DFT results

| Formula | Space group | Case | experiment | Functional | Remark | V/N [Å³ per atom] |
|---|---|---|---|---|---|---|
| cubic chromium diselenide | No. 205 | - | - | TM | - | 18.2 |
| orthorhombic ordered Mg0.75Zn0.25O | No. 65 | +1.2% (001) biaxial strain | - | rigid-ion Morse (force field) | - | 9.6 |
| tetragonal Sc4SiSe3 | No. 139 | - | - | PET-OMAD-S (machine-learned potential) | - | 19.7 |
| tetragonal Cs5AgO2Te | No. 123 | - | - | PBEsol | - | 37.6 |
| monoclinic ZnPt2Si2 | No. 12 | - | - | r2SCAN+rVV10 | - | 15.9 |
| orthorhombic W2Cr3Mo | No. 38 | - | - | MACE-MPA-0 (machine-learned potential) | - | 14.0 |
| rhombohedral Ta2V3Nb | No. 166 | - | - | LDA | - | 15.2 |
| NbZn | P4/mmm | - | - | HSE06 | - | 16.0 |
| Fr2AsOF5 | I4mm | - | - | r2SCAN | - | 21.8 |
| rhombohedral BaSrLaTaO6 | No. 146 | - | - | r2SCAN | - | 15.7 |
| triclinic La2TeSeO6F2 | No. 1 | - | - | PBEsol | - | 19.0 |
| monoclinic GaAl5P5As | No. 8 | under 3 GPa pressure | - | r2SCAN | - | 20.2 |
| In2Al2PAs3 | P3m1 | +2.4% biaxial strain in the (10-10) plane | - | PBEsol | - | 25.5 |
| 1T-stannic selenide | No. 164 | +3% (0001) biaxial strain | unstrained SnSe2 (P-3m1): volume = 25.74 Å³/atom (diffraction) | rev-vdW-DF2 | - | 26.7 |
| Ni6Ge2Si | P-62m | +2% biaxial strain in the (0001) plane | - | PET-OMat-S (machine-learned potential) | - | 11.7 |
| tetragonal tungstic oxide | No. 113 | - | WO3 (P21/c): volume = 13.22 Å³/atom (diffraction) | PET-OMat-S (machine-learned potential) | doubtful | 14.4 |
| monoclinic Nb5VMo2 | No. 5 | - | - | HSE06 | - | 16.6 |
| monoclinic Ti2MoZr6N3 | No. 12 | - | - | PBEsol | - | 16.4 |
| tetragonal Pd5ZnSe | No. 123 | - | - | r2SCAN | - | 15.6 |
| tetragonal BaWSe4 | No. 141 | +1% (001) biaxial strain | - | PBEsol | - | 35.5 |
| orthorhombic MoNi3 | No. 47 | - | MoNi3 (Pmmn): volume = 11.90 Å³/atom (diffraction) | OFR2 | - | 11.6 |
| tetragonal MoCu2Ni | No. 123 | - | - | r2SCAN | doubtful: a missing or small moment may come from starting with too little spin, or none | 12.5 |
| monoclinic Ta9Sn2Pb | No. 12 | - | - | SCAN+rVV10 | - | 18.2 |
| monoclinic ZnPbAsSb | No. 9 | - | - | r2SCAN | - | 29.7 |